Calculated properties

r²SCAN gives MgCd$_3$SeTe$_3$ [P3m1, no. 156] (-3.6% biaxial strain in the (0001) plane) a median ħω of optical transitions of 5.084 eV, an energy difference ΔE with respect to the unstrained lattice of 21.03 meV/atom and an average in-plane stress (tensile positive) of -2.798 GPa.
rev-vdW-DF2 gives MnTe$_2$ [P6$_3$mc, no. 186] a density of states N(E) averaged over approximately E$_F$ ± 0.2 eV of 0.720 states/eV per atom, a DOS spin polarization near E$_F$ of -19.88 % and a highest spin magnetic moment among all atomic sites of 2.906 μB. Measurements on MnTe2 (Pa-3) find an ordered moment of 4.28 μB (for Mn, at 4 K).
PBEsol gives ScFeAl2 [Cmcm] (spins alternating (100) planes) a calculated energy band gap of 0.00 eV.
MACE-MPA-0 (machine-learned potential) predicts that TiFe2B4 [Immm] has a heat of formation of -0.64 eV per atom.
HSEsol predicts that KNaSr$_2$Cl$_6$ [R3, no. 146] (+2.25% uniaxial strain along [11-20], other dimensions held) has a calculated energy band gap of 6.44 eV.
PBEsol predicts that Ni$_2$CuAl$_3$ [P3m1, no. 156] (on the lattice of Ni2AgAl3) has a c$_{33}$ of 208.5 GPa, a c$_{44}$ of 42.89 GPa, a VRH Poisson's ratio of 0.309, a longitudinal acoustic velocity (polycrystalline average) of 5.300 km s⁻¹, a polycrystalline shear wave velocity of 2.787 km s⁻¹ and a Debye temperature from elastic constants of 387.6 K.
HSE06 gives ZnSnCl$_6$ [P3, no. 143] a mass density of 3.232 g/cm3, an average nearest-neighbour interatomic distance of 2.384 angstrom, a lattice parameter along the a axis of 6.342 angstrom and a c-axis length of 17.56 angstrom.
r²SCAN predicts that KAgO2 [Pmmm] has a cell volume per atom of 15.7 A^3/atom.
PBEsol gives Fe7Co2 [P-3m1] (+0.5% biaxial strain in the (0001) plane) a perpendicular strain ε$_⊥$ along the (0001) normal of -0.296 %.
BEEF-vdW gives Zr$_4$Ru [R$\bar{3}$m, no. 166] a cell volume per atom of 20.7 A^3/atom.
vdW-DF3-opt2 gives ordered Ge$_{0.125}$Si$_{0.875}$ [R$\bar{3}$m, no. 166] (+2.4% biaxial strain in the (0001) plane) a density of states N(E) averaged over approximately E$_F$ ± 0.2 eV of 0.470 states/eV per atom, an energy difference ΔE with respect to the unstrained lattice of 11.31 meV/atom and an average in-plane stress (tensile positive) of 3.228 GPa.
r²SCAN gives YPdSb$_2$ [P4/nmm, no. 129] a density of states N(E) averaged over approximately E$_F$ ± 0.4 eV of 0.516 states/eV per atom.
r²SCAN gives Ir5RhCo10 [C222] (remark: doubtful) a net magnetization of 1.40 μ_B/atom.
SevenNet-0 (machine-learned potential) predicts that Sr$_2$Sc$_2$O$_5$ [P4/mmm, no. 123] (-3% uniaxial strain along [100]) has a cell volume per atom of 14.8 A^3/atom.
AM05 gives Ni$_3$ZnO$_7$ [R$\bar{3}$, no. 148] (remark: doubtful) a hole eff. mass (directional harmonic avg.) of 5.069 m₀.
MS-PBEl predicts that Cs$_2$H$_2$Te [C2/c, no. 15] (+2% biaxial strain in the (010) plane) has a m$_e$* of 0.70 m₀.
r²SCAN gives CuS [C2/c, no. 15] a density of states N(E) averaged over approximately E$_F$ ± 0.4 eV of 0.375 states/eV per atom, a Voigt–Reuss–Hill shear modulus of 20.77 GPa, a modulus of elasticity (Hill average) of 55.22 GPa, a VRH Poisson's ratio of 0.329, a longitudinal acoustic velocity (polycrystalline average) of 4.081 km s⁻¹ and a polycrystalline shear wave velocity of 2.059 km s⁻¹.
r²SCAN gives InGa$_3$Al$_3$Sb$_7$ [R3m, no. 160] a heat of formation of -0.23 eV per atom.
rVV10 gives C$_6$H$_5$I$_2$N [P2$_1$2$_1$2$_1$, no. 19] (+2% biaxial strain in the (010) plane) a m$_e$* of 1.75 m₀.
HSE06 predicts that Ca$_3$Sc$_3$Sn$_2$TaO$_{14}$ [P321, no. 150] (at 12 GPa) has a lattice parameter along the a axis of 8.086 angstrom, a c-axis length of 5.203 angstrom, a mass density of 5.059 g/cm3, an average nearest-neighbour interatomic distance of 1.984 angstrom, a minimum first-shell distance around O of 1.907 angstrom and a longest center-to-vertex distance in the O coordination polyhedron of 2.004 angstrom.
LDA gives Ba$_5$Bi$_2$O$_2$ [P4/mmm, no. 123] (remark: doubtful: it includes the strain energy of another functional's geometry) a heat of formation of -1.79 eV per atom.
r²SCAN predicts that NaGaBi [C2/m, no. 12] (+2.4% shear strain between [100] and [010]) (remark: doubtful: the cell may not be fully relaxed) has a tangential stress of 0.170 GPa.
PBEsol gives TiMnIrPt [Pmmm, no. 47] (on the lattice of TiMnCoPt) (remark: doubtful) a MCA energy (positive for easy-axis anisotropy) of -0.055 meV/atom and a magnetocrystalline anisotropy energy density (positive for an easy axis) of -0.677 MJ/m³.
r²SCAN gives ZrSeTe [I2$_1$2$_1$2$_1$, no. 24] (+0.5% uniaxial strain along [010]) a strong-absorption onset (α = 10 μm⁻¹) of 1.933 eV, an optical reflectivity at a wavelength of 589 nm of 30.00 %, a refractive index at a wavelength of 589 nm of 3.341, an extinction coefficient k at 589 nm of 0.496, a refractive index at a wavelength of 193 nm of 1.538 and an extinction coefficient k at 193 nm of 1.149.